DFT results

Formula & Space group & Method & Enthalpy of formation [eV per atom] & measured \\
\hline
Li4ZnSi3 & P3m1 & r2SCAN+rVV10 & -0.16 & - \\
BaTaVO6 & Pc, No. 7 & r2SCAN meta-GGA & -3.03 & - \\
Cu2SiTe3 & Imm2, No. 44 & r2SCAN+rVV10 & -0.09 & - \\
LiInP2Se6 & P-31c & r2SCAN+rVV10 & -0.53 & - \\
TlVO2F2 & Pmc21, No. 26 & r2SCAN meta-GGA & -2.44 & - \\
Cs3VO3Se & R3c & r2SCAN+rVV10 & -2.17 & - \\
YbPd & P213 & r2SCAN+rVV10 & -0.70 & YbPd (Pm-3m): formation enthalpy -132 kJ/mol (Knudsen effusion mass loss and mass spectrometry) \\
AgGaSiTe4 & I-4, No. 82 & r2SCAN+rVV10 & -0.18 & - \\
LaNiH4 & Cmcm, No. 63 & r2SCAN meta-GGA & -0.55 & - \\
CaYMg2 & Fm-3m, No. 225 & r2SCAN meta-GGA & -0.08 & - \\
Ti9Rh7 & Cm & r2SCAN meta-GGA & -0.71 & - \\
ThZnAsN & P4/nmm, No. 129 & HSE06 hybrid DFT & -1.26 & - \\